We ran r2SCAN-L on LaPtZnAl2 (I4mm) and found that its atomic volume is 19.8 A^3/atom. When Hf2FeCoAl8 (I4/mmm) is calculated with PET-OMat-S (machine-learned potential), the atomic volume is 15.4 A^3/atom. We ran SevenNet-0 (machine-learned potential) on HfTi2InC (P4/mmm) and found that its atomic volume is 16.4 A^3/atom. When PbS2Se2Sn5Te2 (No. 38) is calculated with r2SCAN+SOC, the atomic volume is 29.0 A^3/atom. When In2MgO6Zn2 (No. 160) is calculated with SevenNet-l3i5 (machine-learned potential), the atomic volume is 13.3 A^3/atom. When BaPt2Zn4 (No. 139) is calculated with r2SCAN, the atomic volume is 17.5 A^3/atom. When MgCdTeS (Pm) is calculated with r2SCAN, the atomic volume is 29.4 A^3/atom. We ran HISS+SOC on AlAsGa3P3 (No. 160) and found that its atomic volume is 20.6 A^3/atom. When CdHgMgTe4Zn (No. 8) (-3% biaxial strain in the (010) plane) is calculated with r2SCAN, the atomic volume is 32.3 A^3/atom. When Al2BGaP4 (No. 160) (-1.2% biaxial strain in the (0001) plane) is calculated with GFN1-xTB (tight binding), the atomic volume is 19.0 A^3/atom. We ran r2SCAN on HgLi2MgN2 (No. 160) and found that its atomic volume is 11.7 A^3/atom. We ran PBEsol0 on SnPbGe3Si3 (Pm) and found that its atomic volume is 24.2 A^3/atom. We ran rVV10 on Rh5Zn (No. 123) (+2.4% biaxial strain in the (001) plane) and found that its atomic volume is 14.7 A^3/atom. We ran rMS-RPBEl on Sc4Zr2In2ON (I4/mmm) and found that its atomic volume is 18.1 A^3/atom. When GeZn (No. 12) is calculated with PET-OMat-S (machine-learned potential), the atomic volume is 20.1 A^3/atom. We ran PET-OMat-S (machine-learned potential) on Fe3Ni2 (No. 139) and found that its atomic volume is 11.3 A^3/atom. When Zr2Cu3Si (R-3m) is calculated with PET-OMat-S (machine-learned potential), the atomic volume is 15.1 A^3/atom. When Y4AlGaSi4 (C2/m) is calculated with HSE06, the atomic volume is 20.3 A^3/atom. We ran r2SCAN+SOC on BaCaZn (P4/mmm) and found that its atomic volume is 36.7 A^3/atom. When Pb3SeSnTe3 (No. 123) (+2% biaxial strain in the (001) plane) is calculated with optB88-vdW, the atomic volume is 36.0 A^3/atom. We ran PET-OMat-S (machine-learned potential) on AgC4K3N4 (No. 161) and found that its atomic volume is 21.3 A^3/atom. When Au2ZrCl6 (P-3m1) is calculated with r2SCAN, the atomic volume is 35.4 A^3/atom. When As4Ga2In5Sb3 (No. 160) is calculated with PET-OMAD-S (machine-learned potential), the atomic volume is 29.3 A^3/atom. When VNi5 (F-43m) is calculated with SevenNet-0 (machine-learned potential), the atomic volume is 11.5 A^3/atom. We ran MACE-MPA-0 (machine-learned potential) on Ag3As2O8Sc (No. 12) (+2% uniaxial strain along [010]) and found that its atomic volume is 14.3 A^3/atom. We ran PBEsol+D3 on ordered BaI0.5Br1.5 (No. 115) and found that its atomic volume is 38.6 A^3/atom. When BrSbSe (No. 186) is calculated with HSE06+D3(BJ), the atomic volume is 28.2 A^3/atom. We ran PBEsol on MoPdTiZr (No. 216) and found that its atomic volume is 16.4 A^3/atom. In experiments on unstrained Fe2MnSi (Fm-3m), the volume is 10.92 Å³/atom (diffraction). When Fe2MnSi (No. 225) (-0.75% uniaxial strain along [001]) is calculated with AM05, the atomic volume is 10.5 A^3/atom. We ran r2SCAN on ordered BeSe0.25Te0.75 (No. 115) and found that its atomic volume is 21.3 A^3/atom. Experimentally, unstrained CdTe (F-43m) has a volume of 34.01 Å³/atom (diffraction). We ran sX-LDA on hexagonal CdTe (+0.5% uniaxial strain along [0001]) and found that its atomic volume is 34.0 A^3/atom. We ran PBEsol on BrIOSr2 (No. 46) (-1.5% biaxial strain in the (100) plane) and found that its atomic volume is 28.2 A^3/atom.